Computed values

formula & symmetry & system & observed & method & remark & result \\
\hline
GaAl$_3$P$_3$Sb & Cm & under uniaxial strain of -3% in the [010] direction, other dimensions fixed & - & PBEsol & - & lowest optical phonon at the zone centre (negative if imaginary) 46.60 cm⁻¹ \\
MgCd2ZnSe4 & Amm2 & - & - & HSE06 & - & calculated smallest direct gap 2.081 eV \\
Hf2GeS4Se2 & Cm & - & - & r²SCAN+rVV10 & - & mean electron effective mass 0.66 electron masses \\
In$_2$Ga$_3$As$_3$Bi$_2$ & R3m & - & - & r2SCAN & - & density of states within about 0.2 eV of the Fermi level 0.105 states/eV per atom \\
VNb & P4/nmm & - & - & r2SCAN & - & density of states within about 0.2 eV of the Fermi level 1.496 states/eV per atom; mean Fermi velocity 3.992 10⁵ m/s; Drude plasma energy (mean over directions) 7.139 eV; Drude plasma energy (in the basal plane) 7.240 eV; Drude plasma energy (along c) 6.933 eV; resistivity times mean free path, ρλ (mean over directions) 4.561 10⁻¹⁶ Ω m² \\
Sn2PbSi & P3m1 & on the lattice of Sn2GeSi & - & r2SCAN & - & mean distance to the nearest neighbour 2.563 Å; mean distance from the Pb site to its 4 nearest neighbours 2.681 Å \\
Sr3CaS3O & Amm2 & - & - & MS-PBEl & - & volume 26 Å³ per atom \\
Pb$_4$Ge$_3$Sn & R3m & - & - & HSE12 & - & calculated band gap 0.0 eV \\
ScVO$_4$ & P2/c & under uniaxial strain of -2.4% in the [010] direction, other dimensions fixed & unstrained ScVO4 (I41/amd): optical gap = 3.49 eV (77 K, lowest band of the luminescence excitation spectrum) & PBEsol & - & calculated band gap 1.8 eV \\
TiNbRuAl5 & P4/mmm & - & - & PBEsol & - & lowest optical phonon at the zone centre (negative if imaginary) 69.71 cm⁻¹ \\
Sc3Tl2InS6 & C2/m & - & - & HSE06 & - & calculated smallest direct gap 1.908 eV; hole mass (harmonic mean over directions) 0.308 m_e \\
BaAl$_2$S$_4$ & I422 & - & - & SG4 & without LO-TO splitting & highest zone-center phonon frequency 506 cm⁻¹ \\